Hf2ZrO6 (P-3m1), under 10 GPa by r²SCAN -> calculated band-gap energy 4.2 eV
Hf3ZrS6Se2 (Pm), +3% equibiaxial strain in (001) by HSE06 -> calculated band-gap energy 1.4 eV
FePtPd6 (P4/mmm) by GGA-PBEsol -> calculated band-gap energy 0.0 eV
BaPbHf2O6 (P4/mmm), -1.6% biaxial strain in the (001) plane by HSE06@PBE -> calculated band-gap energy 4.6 eV
AuCr2RuO4 (C2/m) by HSE06 (remark: not the ground state) -> calculated band-gap energy 0.0 eV
Mg4Zn3O7 (R-3m), 43% unlike-species pairs, R-3m ordering by rSCAN -> calculated band-gap energy 3.3 eV
ScGa2AlO6 (Cm) by GW (G₀W₀@PBEsol) -> calculated band-gap energy 5.2 eV
HgZnS2 (P4/mmm) by r²SCAN -> calculated band-gap energy 0.0 eV
Sr6CN2S (P4/mmm) by HSE06 -> calculated band-gap energy 0.5 eV
A15 Mo3Ir by LDA -> calculated band-gap energy 0.0 eV; vs experiment: band gap 0 eV (a metal, no gap)
Ca3Ru2 (P4132) by LDA -> calculated band-gap energy 0.0 eV
LaBiAl2O6 (P-3m1) by SCAN -> calculated band-gap energy 2.5 eV
Lu4PdGe8 (Pmm2), under 10 GPa by r²SCAN -> calculated band-gap energy 0.0 eV
AuInBr4 (P3m1) by HSEsol -> calculated band-gap energy 0.0 eV
cubic BaZrO3 (Pm-3m), +2% biaxial strain in the (111) plane, other dimensions held by GW (G₀W₀@PBEsol) -> calculated band-gap energy 4.4 eV; vs experiment: unstrained BaZrO3 (cubic perovskite, Pm-3m): band gap 4.76 eV (UV-visible transmittance)
Tl2VCS (P-6m2) by GGA-PBEsol -> calculated band-gap energy 0.0 eV
t-ZrO2 by GW (G₀W₀@LDA) -> calculated band-gap energy 5.8 eV; vs experiment: band gap 5.8 eV (tetragonal)
BiSbTe3, sheet by WC -> calculated band-gap energy 0.7 eV
In8Te2Se3S3 (Cm) by PBEsol+D3(BJ) -> calculated band-gap energy 0.4 eV
Pd3PtSe4S4 (P-1), -1.5% equibiaxial strain in (001) by HSE06 -> calculated band-gap energy 1.0 eV
RbZn4As3 (P4/mmm) by optB88-vdW -> calculated band-gap energy 0.0 eV; vs experiment: band gap 0.58 eV (polycrystal, Arrhenius fit of intrinsic resistivity above 595 K)
Ga3AlO6 (R3) by WC -> calculated band-gap energy 2.9 eV; vs experiment: Al0.5Ga1.5O3 (alloy, monoclinic beta, C2/m): band gap 5.15 eV (film, XPS energy loss onset)
In3GaSe3S (P3m1), +3% equibiaxial strain in (0001) by HSEsol (remark: doubtful: the step to a band edge, which was taken from another method's bands, may not hold here) -> calculated band-gap energy 0.3 eV
Cd4ZnSe2Te3 (Imm2) by GGA-PBE -> calculated band-gap energy 0.6 eV
Ni3TeO6 (R3) by HSEsol -> calculated band-gap energy 2.3 eV; vs experiment: optical gap 2.6 eV (roughly, the onset of strong interband transitions, at 4.2 and 300 K, from optical transmittance, on a single crystal)
K2Sn2AsSb (P3m1), uniaxial [1-100] strain of +1% by HSE06 (remark: doubtful: the step to a band edge, which was taken from another method's bands, may not hold here) -> calculated band-gap energy 0.4 eV
Y3ScCu4 (Im-3m) by r²SCAN+SOC -> calculated band-gap energy 0.0 eV
SnGeSi2O8 (Immm) by HSE06@PBE -> calculated band-gap energy 4.0 eV
w-AlN by r²SCAN0 -> calculated band-gap energy 6.7 eV; vs experiment: band gap 6.1 eV (wurtzite, single crystal, 1.7 K, optical reflectance plus estimated exciton binding energy)
KAlSTe (Pmm2), under 1.5 GPa by GGA-PBE -> calculated band-gap energy 0.0 eV
CaMg2 (I4/mmm) by GGA-PBE -> calculated band-gap energy 0.0 eV
Ga2AlB3P6 (Amm2) by PBE+D3(BJ) -> calculated band-gap energy 0.7 eV